Q: What does r2SCAN+rVV10 give for Ru2FeSn (Fm-3m)?
A: The highest magnetic moment on any atom is 3.34 μ_B, the magnetic polarization J is 0.86 T, the spin polarization ratio at the Fermi energy (absolute value) is 11 % and the E(lowest non-FM order) − E(FM) is 45 meV per magnetic atom.
In the lab, it shows an ordered moment of 3.16 μB (for Fe, 15 K, neutron powder diffraction) and a saturation moment per atom of 0.825 μB (Heusler, 77 K, in a field of 7 kOe).

Q: What does r2SCAN give for Ca2MnOsO6 (P21/c)?
A: The ΔEf is -2.32 eV atom⁻¹.

Q: What does r2SCAN+U give for TaGaF6 (R-3)?
A: The ΔEf is -3.06 eV atom⁻¹.

Task: estimate the r2SCAN fit to orders result for CsNaFe2O4 (P21) (transition: Néel).
Answer: θCW (fit to energies of magnetic configurations) -2016 K, spin-wave bandwidth from exchange constants fitted to magnetic orderings 201 meV and spin-wave speed c from a spin model fitted to the energies of magnetic orderings 62.8 km/s

Q: What does r2SCAN+rVV10 give for TaWTe4 (Pmn21)?
A: The density is 9.28 g/cm3, the formation energy with respect to competing phases is 9 meV/atom, the E_coh per atom is 4.72 eV atom⁻¹ and the Fermi-level density of states is 0.38 per eV per atom.

Task: estimate the r2SCAN+U result for V3O5 (P21/c).
Answer: ΔEf -2.51 eV atom⁻¹
In experiments on V3O5 (P2/c), the formation enthalpy is -1933 kJ/mol (298 K).

Task: estimate the PBE result for K2Be3Se4 (C222).
Answer: ΔEf -0.93 eV atom⁻¹

Q: What does r2SCAN give for Na2Ca2NCl3 (R-3m)?
A: The density is 2.55 g/cm3, the formation energy with respect to competing phases is 18 meV/atom and the E_coh per atom is 3.82 eV atom⁻¹.

Task: estimate the r2SCAN result for LiAsSe2 (Cc).
Answer: density 4.38 g/cm3, formation energy with respect to competing phases -14 meV/atom and E_coh per atom 3.01 eV atom⁻¹

Q: What does r2SCAN give for Nb3CeO9 (Ima2)?
A: The ΔEf is -3.07 eV atom⁻¹.

Q: What does r2SCAN give for FeMnAs2 (C2/m)?
A: The atomic volume is 16.1 Å3/atom.

Q: What does r2SCAN+rVV10 give for 1T-titanium disulfide?
A: The atomic volume is 19.3 Å3/atom.
When TiS2 (P-3m1) is measured, the volume is 19.14 Å³/atom (diffraction).

Task: estimate the PBE result for RuTh2Si3 (Fmmm).
Answer: density 8.72 g/cm3, formation energy with respect to competing phases -28 meV/atom, E_coh per atom 6.32 eV atom⁻¹ and Fermi-level density of states 0.54 per eV per atom

Task: estimate the r2SCAN+rVV10 result for VCs2Cl6 (I4/mmm) (remark: the magnetic order is undecided).
Answer: net magnetization 0.00 μ_B/atom

Q: What does r2SCAN give for ZrAgCs2F8 (P4/m)?
A: The highest magnetic moment on any atom is 0.53 μ_B, the magnetic polarization J is 0.00 T and the E(lowest non-FM order) − E(FM) is -9 meV per magnetic atom.

Q: What does HSE06 give for GeSi2H (P-3m1)?
A: The theoretical band gap Eg is 1.20 eV.